Calculated properties

Within r2SCAN, a neutral In vacancy (site 2 of 2) in ScInAlN3 in P-3m1 (48-atom cell) is found to have a mean outward shift of the defect site's first shell of neighbours of 0.103 Å and a largest shift of a host atom of 0.140 Å.
CoNb2O6 in C2/m was studied in MACE-MPA-0 (machine-learned potential), where its volume equals 13 Å³/atom. Experimentally, CoNb2O6 (Pbcn) has a volume of 11.32 Å³/atom (diffraction).
The (110) surface plane of CsCl-type AlRu (6.3 Å thick) was studied in AM05, where its density of states within about 0.2 eV of the Fermi level equals 0.899 states/eV per atom.
Within PBE, a neutral S vacancy (V_S) in BaS3Ta in P63/mmc, no. 194 (30 atoms per supercell) (remark: doubtful) is found to have a density of states within about 0.4 eV of the Fermi level of 0.384 states/eV per atom.